DFT results

r2SCAN+U run on magnesium iron fluoride MgFe₂F₇ (P-1) finished: heat of formation = -2.94 eV/atom
HSE06 run on calcium magnesium zinc nitride CaMgZnN₂ (P3m1) finished: heat of formation = -0.63 eV/atom
r2SCAN run on Hf2NiN (Cmcm) finished: heat of formation = -1.12 eV/atom
r2SCAN run on lithium scandium sulfide LiScS₂ (Cm) finished: heat of formation = -2.00 eV/atom
r2SCAN+D3 run on (C3H4N2)(C2N2S4) (P1) finished: heat of formation = 0.17 eV/atom
r2SCAN run on thallium ruthenium vanadium oxide TlRu₂VO₈ (C2) finished: heat of formation = -1.44 eV/atom
PBE run on LaAsS (Pnma) finished: heat of formation = -1.67 eV/atom
PBEsol run on rhenium trioxide (Pmmm) finished: heat of formation = -1.70 eV/atom; vs measured: ReO3 (cubic, Pm-3m): formation enthalpy = -611 kJ/mol, or -1.58 eV/atom (298 K)
r2SCAN+rVV10 run on Cs2CdF4 (I4/mmm) finished: heat of formation = -2.83 eV/atom
r2SCAN run on LiNi2RhO6 (C2/m) finished: heat of formation = -1.15 eV/atom
PBE run on hexagonal Sc3In (P63/mmc) finished: heat of formation = -0.30 eV/atom
r2SCAN+rVV10 run on PrZnSb2 (P4/nmm) finished: heat of formation = -0.69 eV/atom
r2SCAN run on lithium ruthenium oxide LiRuO₂ (Pnnm) finished: heat of formation = -1.42 eV/atom
r2SCAN+rVV10 run on potassium mercury selenide K₂HgSe₂ (I4/mmm) finished: heat of formation = -0.97 eV/atom
HSEsol run on BaMg₄GeSb₂ (P4/mmm) finished: heat of formation = -0.68 eV/atom
PBEsol run on ordered K₀.₅Li₀.₅N₃ (I4/mcm) finished: heat of formation = -0.20 eV/atom
r2SCAN+U run on Rb4Co3O8 (P-4) finished: heat of formation = -1.18 eV/atom
r2SCAN run on titanium indium gallium nitride Ti₆InGaN₂ (Fm-3m) finished: heat of formation = -1.01 eV/atom
PBE run on phosphorus oxynitride (R3m) finished: heat of formation = -1.09 eV/atom; vs measured: PON (alloy, I-42d): formation enthalpy = -371.7 kJ/mol, or -1.284 eV/atom (298 K, high-temperature solution calorimetry in sodium molybdate melt)
r2SCAN run on VPdGa (F-43m) finished: heat of formation = -0.17 eV/atom
r2SCAN run on VTeI (F-43m) finished: heat of formation = -0.61 eV/atom
r2SCAN run on BaMn₂(PO₄)₂ (P1) finished: heat of formation = -2.59 eV/atom
r2SCAN+rVV10 run on gamma-uranyl hydroxide, nonmagnetic calculation finished: heat of formation = -2.30 eV/atom; vs measured: UO2(OH)2 (γ, monoclinic, P21/c): formation enthalpy = -1531.4 kJ/mol (298.15 K)
r2SCAN run on silicon tetrafluoride (I-43m) finished: heat of formation = -3.38 eV/atom